Simulation summary

[r²SCAN+U] FeGe2InO7 in C2: total magnetic moment per atom = 0.00 Bohr magnetons per atom
[r2SCAN] BiO4Tl5 in P1: total magnetic moment per atom = 0.00 Bohr magnetons per atom
[r2SCAN] Pt2Sr in P6_3/mmc: total magnetic moment per atom = 0.00 Bohr magnetons per atom
[r²SCAN+U] Cl8MnNi3 in R-3m: E_form = -1.18 eV/atom
[r²SCAN+U] CrF6K2Na in P4/mmm: max. atomic moment = 2.35 μ_B, magnetization = 0.00 T, ferromagnetic stabilization energy relative to the lowest competing magnetic order = -15 meV per magnetic atom
[HSEsol] Cd2P2Sr in P-3m1: total magnetic moment per atom = 0.00 Bohr magnetons per atom
[PBE] CsTl(BF4)2 in I-4m2: density ρ = 4.02 g/cm^3, formation energy with respect to competing phases = 10 meV atom⁻¹, crystal binding energy relative to isolated atoms = 4.88 eV/atom
[vdW-DF-cx] PdO2 in P-3m1: density ρ = 6.68 g/cm^3, formation energy with respect to competing phases = 12 meV atom⁻¹; vs measured: PdO2 (rutile, P42/mnm): density 7.44 g/cm³ (powder, pycnometric)
[r²SCAN+rVV10] CsFr2Te2 in R-3m: E_form = -1.11 eV/atom
[PBEsol] Ag2ReO4 in P3m1: theoretical direct band gap = 2.52 eV
[r2SCAN] NTh3Tl in Pm-3m: density ρ = 12.09 g/cm^3, formation energy with respect to competing phases = 38 meV atom⁻¹, crystal binding energy relative to isolated atoms = 5.69 eV/atom, N(EF) = 0.86 per eV per atom
[r²SCAN+rVV10] NdO4Sb in P2_1/c: bulk elastic modulus = 162 GPa
[r²SCAN+rVV10] BaMgSi in Pnma: volume = 27.4 A^3/atom; vs measured: BaMgSi (P4/nmm): volume 27.88 Å³/atom (diffraction)
[PBE] Gd5Mn2O12 in C2/m: theoretical bandgap = 0.00 eV
[HSEsol] NaRbS2Zn in C2/c: total magnetic moment per atom = 0.00 Bohr magnetons per atom
[r2SCAN] Hf2Re3W in P6_3/mmc: density ρ = 17.47 g/cm^3, crystal binding energy relative to isolated atoms = 7.60 eV/atom, N(EF) = 0.803 per eV per atom
[r²SCAN+U] CsCr2F6 in P-1 (remark: the magnetic order is undecided): total magnetic moment per atom = 0.44 Bohr magnetons per atom
[PBE] BaRbSe4Ta in P2_1/m: density ρ = 4.68 g/cm^3, formation energy with respect to competing phases = -126 meV atom⁻¹, crystal binding energy relative to isolated atoms = 4.38 eV/atom
[r2SCAN] B2O3 in C2: theoretical bandgap = 7.03 eV; vs measured: B2O3 (phase not stated): band gap 9.0 eV
[r2SCAN] Cu3Rh2Sr in Cmmm: max. atomic moment = 0.39 μ_B, magnetization = 0.00 T, spin polarization ratio at the Fermi energy (absolute value) = 0.0 %, ferromagnetic stabilization energy relative to the lowest competing magnetic order = -5.6 meV per magnetic atom
[HSE06] BaGeO6Te in P312: volume = 14.6 A^3/atom
[PBE] SrAu5 in P6/mmm: total magnetic moment per atom = 0.00 Bohr magnetons per atom
[PBE] B4Ni3 in Immm: total magnetic moment per atom = 0.00 Bohr magnetons per atom
[r2SCAN] CoCu2O4 in P-1, element: Li: average Li binding energy at interstitial sites = 3.15 eV/atom, average lithium insertion voltage = 3.15 V, volumetric strain ΔV/V0 due to filling with Li = 1.2 %, lithium atoms accommodated per host formula unit = 1, E_hull of the Li-filled phase (that phase excluded from the hull) = 79 meV atom⁻¹